Computed values

- FeNi10Pt (C2/m), under uniaxial strain of -1.6% in the [010] direction: SevenNet-0 (machine-learned potential) V/N 11.3 Å3/atom
- Mg3O5Zn2 (R-3m), -1.6% (0001) biaxial strain: DFT (PBEsol) V/N 9.3 Å3/atom
- GeSn (Pmm2): DFT (PBEsol) V/N 28.6 Å3/atom
- I4Li2Pb (C2/m): r2SCAN meta-GGA V/N 38.4 Å3/atom
- P2RuW (P63/mmc): DFT (PBEsol) V/N 14.1 Å3/atom
- CaIr2Rh2Y (Imm2): DFT-LDA V/N 16.9 Å3/atom
- AgInSn2 (P4/mmm): DFT-LDA V/N 22.9 Å3/atom
- Pd6WZn (P4/mmm): r2SCAN meta-GGA V/N 14.7 Å3/atom
- Ga2SnTe4 (C2/m): HSE12s (remark: doubtful: this method may have relaxed the cell to another structure than the given one) V/N 33.8 Å3/atom
- face-centered cubic Pt, under uniaxial strain of +3% in the [001] direction: DFT (PBEsol) V/N 15.1 Å3/atom; vs measured: unstrained Pt (Fm-3m): volume = 15.09 Å³/atom (diffraction)
- V2Al3 (C2/m): HISS V/N 14.1 Å3/atom
- HfSe4Ti (P21): SevenNet-0+D3(BJ) (machine-learned potential) V/N 21.0 Å3/atom
- CoMo3 (Immm), under uniaxial strain of -0.5% in the [001] direction: SevenNet-l3i5 (machine-learned potential) V/N 14.7 Å3/atom
- L12 Pd3Ti, under uniaxial strain of +1.5% in the [111] direction: DFT (PBEsol) V/N 14.6 Å3/atom; vs measured: unstrained Pd3Ti (Pm-3m): volume = 13.94 Å³/atom (diffraction)
- GeO2 (Pna21): r²SCAN+rVV10 V/N 14.7 Å3/atom; vs measured: GeO2 (P42/mnm): volume = 9.23 Å³/atom (diffraction)
- MgZn2WN4 (I-42m): SOGGA V/N 12.2 Å3/atom
- ZrNbV4 (F-43m): DFT (PBEsol) V/N 15.3 Å3/atom
- B1 AlN, +1.2% (001) biaxial strain: DFT (PBEsol) V/N 8.4 Å3/atom; vs measured: unstrained AlN (P63mc): volume = 10.43 Å³/atom (diffraction)
- SiSn (Pmma), pressurized to 4 GPa: MACE-MPA-0 (machine-learned potential) V/N 25.8 Å3/atom
- A15 AsV3 (Pm-3n): HSE06 hybrid DFT V/N 12.8 Å3/atom
- Cd2Hg2MgS5 (Imm2): PET-OMAD-S (machine-learned potential) V/N 24.5 Å3/atom
- Cd4S5Sn (I4/mmm), pressurized to 1 GPa: AM05 V/N 20.4 Å3/atom
- BiGeSb3SiZn2 (P1): BEEF-vdW V/N 30.4 Å3/atom
- Ga2TaNbO8 (Cm): SevenNet-0+D3(BJ) (machine-learned potential) V/N 12.7 Å3/atom